Calculated properties

r2SCAN+rVV10 predicts that Cd1 Mg1 Te7 Zn5 (No. 8) has a ΔHf of -0.59 eV per atom.

vdW-DF predicts that Mg2Y2HgAu3 (I4mm) has a mean density of states in a window of roughly ±0.2 eV centred on EF of 0.549 states/eV per atom.

HSE06 gives Br1 Cs2 Hg1 (No. 63) a ΔHf of -1.06 eV per atom.

r2SCAN predicts that Ba1 O3 Zr1 (No. 140) has a static dielectric constant of 52.0. In the lab, Ba1 O3 Zr1 (Pm-3m) shows a static permittivity of 40 (ceramic, at 7 GHz).

HSE06 gives ordered Mg0.5Hg0.5Se (No. 115) a cell parameter a of 4.312 Å, a length of lattice vector c of 5.992 Å, a D_calc of 5.706 g/cc, a ⟨dNN⟩ of 2.604 Å and an average distance d_avg from Se to the 4 nearest atoms of 2.626 Å.

PBEsol+SOC gives Ni5 Pb1 (No. 155) (on the lattice of Pd5Pb) a net magnetization of 0.31 Bohr magnetons per atom.

SevenNet-l3i5 (machine-learned potential) gives Hf2ZrCN2 (P3m1) (+3% uniaxial strain along [11-20], other dimensions held) (remark: without LO-TO splitting) a highest Γ-point phonon frequency of 531 cm⁻¹.

HSE06+D3 predicts that H3 I1 O1 (No. 160) (remark: without LO-TO splitting) has a highest Γ-point phonon frequency of 3062 cm⁻¹.

SevenNet-0 (machine-learned potential) gives I1 O6 Pt1 Rb1 (No. 149) (remark: without LO-TO splitting) a highest Γ-point phonon frequency of 605 cm⁻¹.

TASK gives Fr2 H3 Na1 (No. 139) an effective mass of electrons of 0.94 m₀.

SCAN gives Cd1 Cu2 Sr1 (No. 166) a mean density of states in a window of roughly ±0.2 eV centred on EF of 0.398 states/eV per atom and a Fermi-surface average of vF of 8.022 10⁵ m/s.

PBEsol predicts that Mg1 Pd1 Si2 Sr1 (No. 22) has an atomic volume of 19.3 Å^3/atom.

mTASK predicts that Ga2 Ir2 Mg1 Y1 (No. 164) has a mean density of states in a window of roughly ±0.2 eV centred on EF of 0.202 states/eV per atom.

r2SCAN predicts that Al1 As1 Ga3 Sb3 (No. 6) has an atomic volume of 27.5 Å^3/atom.

HSE06 gives NbVAl6 (P4/mmm) an atomic volume of 15.1 Å^3/atom.

AM05 predicts that Nb1 Ru1 (No. 129) has a mean density of states in a window of roughly ±0.2 eV centred on EF of 1.015 states/eV per atom and a Fermi-surface average of vF of 2.954 10⁵ m/s.

PBEsol+SOC gives Co6 Ga1 Ge4 Zn1 (No. 191) a net magnetization of 0.07 Bohr magnetons per atom.

LDA predicts that Cd1 O3 Si1 (No. 148) has a calculated bandgap of 2.34 eV. Experiment gives Cd1 O3 Si1 (P21/c) a band gap of 5.1 eV (powder, 10 K, synchrotron UV-VUV luminescence excitation edge).

SevenNet-l3i5 (machine-learned potential) gives Ag4 Ca1 Mg2 Sr5 (No. 139) an atomic volume of 32.3 Å^3/atom.

r2SCAN predicts that Zr3MoRu2Si3 (Amm2) has a ΔHf of -0.93 eV per atom.

MS2 predicts that Ag1 Hf2 Pd3 (No. 99) (+0.5% uniaxial strain along [001]) has a mean density of states in a window of roughly ±0.2 eV centred on EF of 0.377 states/eV per atom.

BLYP predicts that Ba1 Se6 Ta2 (No. 162) has a lowest optical-branch frequency at the BZ center (negative for an imaginary mode) of -74.02 cm⁻¹.

PBEsol+DMFT gives Co1 Se2 Zr6 (No. 189) a largest persistent d-electron local moment in the paramagnet of 0.110 μ_B, a largest unscreened (instantaneous) d-shell local moment of 1.454 μ_B and a quasiparticle mass enhancement of 1.047.

HSE06 gives Be1 Mn1 O4 Zn2 (No. 121) (on the lattice of MgBeZn2O4) (remark: without LO-TO splitting) a highest Γ-point phonon frequency of 689 cm⁻¹.

PET-OMat-S (machine-learned potential) gives Cr1 Mn1 Nb2 (No. 225) (+1% uniaxial strain along [001]) a lowest optical-branch frequency at the BZ center (negative for an imaginary mode) of 219.7 cm⁻¹.

optB86b-vdW predicts that Ca2 Fe1 O3 (No. 71) has a mean density of states in a window of roughly ±0.2 eV centred on EF of 0.510 states/eV per atom and a spin polarization near EF of -71.48 %.

PBEsol predicts that ordered AlP0.5Sb0.5 (No. 160) (+2.4% biaxial strain in the (0001) plane, other dimensions held) has a calculated minimum direct energy gap of 0.271 eV.

HSE06+D3(BJ) gives Al1 H2 N1 (No. 156) a calculated bandgap of 5.86 eV.

r2SCAN gives CuAu2 (C2/m) (remark: without LO-TO splitting) a highest Γ-point phonon frequency of 168 cm⁻¹.

r2SCAN predicts that Br1 I1 O1 Sr2 (No. 46) has an average distance d_avg from Br to the 10 nearest atoms of 3.588 Å.

PBEsol predicts that Bi1 Lu2 O6 P1 (No. 160) (remark: doubtful) has a hole conductivity effective mass (directional harmonic mean) of 5.246 m₀.

LDA predicts that Br2 Cl2 Cs1 In1 Rb2 (No. 10) (remark: doubtful) has a hole conductivity effective mass (directional harmonic mean) of 1.923 m₀.